Calculated properties

Formula	Space group	System	Theory	Remark	Calculated minimum vertical band gap [eV]	lab value
triclinic Br₆GaK	P1	-	HSE06 hybrid DFT	-	3.455	-
orthorhombic AgH₄Rb₃	Imm2	-	HSE06 hybrid DFT	-	3.080	-
monoclinic Al₂N₄SnZn	Pm	at the lattice parameters of Sc₂ZnSnN₄	DFT-LDA	-	0.712	-
triclinic C₃₄H₄₂N₆NiS₄	P-1	at 1 GPa	rVV10	doubtful: the cell isn't fully relaxed	0.477	-
HfTiMo2O10	P-1	-	r2SCAN meta-GGA	-	2.715	-
Ge2Se5	C2/m	-	r²SCAN0	-	2.423	-
orthorhombic MgSTe₃Zn₃	Amm2	+2% [100] uniaxial strain	TPSSh	-	1.276	-
monoclinic Cl₃F₃GeSi	C2/m	at 3 GPa	DFT-LDA	-	4.634	-
orthorhombic B₃InN₂P₂	Pmm2	biaxially strained by +1.5% in the (010) plane	mBJ	-	0.828	-
cubic aluminum nitride	F-43m	at 12 GPa	GW (G0W0@HSE06)	-	7.038	AlN (F-43m): smallest direct gap 5.93 eV (film, spectroscopic ellipsometry)
orthorhombic BaO₆Pb₄Sr	Amm2	-	DSH	-	2.625	-
rhombohedral ZnGeO₃ (zinc metagermanate)	R32	-	DFT (PBEsol)	-	1.818	-